At the DFT (PBE) level, cesium lead tin iodide (Cs2PbSnI6) in P4/m (-3.6% biaxial strain in the (001) plane) shows an electron effective mass of 0.12 m_e.
At the DFT (PBEsol) level, CaCl2-type calcium bromide shows a calculated band gap of 4.51 eV.
When MnTe (P63/mmc) is measured, the volume is 25.08 Å³/atom (diffraction). At the RPBE level, α-manganese(II) telluride in P63/mmc shows a volume of 24.8 Å³/atom.
At the DFT (PBEsol) level, scandium gallium aluminum nitride (Sc2GaAlN4) in Imm2 shows a hole mass (harmonic mean over directions) of 0.329 m_e and an energy relative to the P4/mmm order of -26.46 meV/atom.
At the DFT (PBE) level, cubic Laves phase SrPd2 in Fd-3m shows a density of states within about 0.2 eV of the Fermi level of 0.457 states/eV per atom.
According to r2SCAN meta-GGA, GeSnCSe in R3m (at 2 GPa) has a calculated band gap of 0.00 eV.
At the DFT (PBE) level, CoCuAl2 in P4/mmm (remark: without LO-TO splitting) shows a highest zone-center phonon of 352 cm-1.
At the PET-MAD-S 1.6 (machine-learned potential) level, Nb3V2CN4 in Amm2 shows a bulk modulus of 266 GPa.
At the DFT (PBEsol) level, the La-Ni-In compound LaNiIn2 in Cmmm shows a density of states within about 0.2 eV of the Fermi level of 0.710 states/eV per atom.
At the r2SCAN+SOC level, nickel(II) selenide (NiSe) in P42/mmc (-3% uniaxial strain along [001]) shows a mean Fermi velocity of 3.032 10⁵ m/s.
At the WC level, InAl2As2Sb in Cm shows an electron effective mass of 0.05 m_e.
At the WC level, lead zirconium oxide (Pb3Zr2O7) in I4/mmm shows an electron effective mass of 0.41 m_e.
At the PET-OMat-S (machine-learned potential) level, Mg8S7Se in P3m1 (+0.5% uniaxial strain along [0001]) shows an energy relative to the unstrained cell of 0.118 meV/atom and a uniaxial stress, positive in tension of 0.333 GPa.
At the DFT (PBEsol) level, the Pd-Au-In compound Pd2AuIn2 in P3m1 shows a volume of 18.8 Å³/atom.
According to optB88-vdW, Mg2PbSe2S in Cmc21 has an electron effective mass of 0.97 m_e.
At the DFT (PBEsol) level, δ-tungsten mononitride in P-6m2 (-1% biaxial strain in the (0001) plane) shows a density of states within about 0.2 eV of the Fermi level of 0.490 states/eV per atom, a mean Fermi velocity of 7.412 10⁵ m/s, an energy relative to the unstrained cell of 4.629 meV/atom and a mean in-plane stress, positive in tension of -7.481 GPa.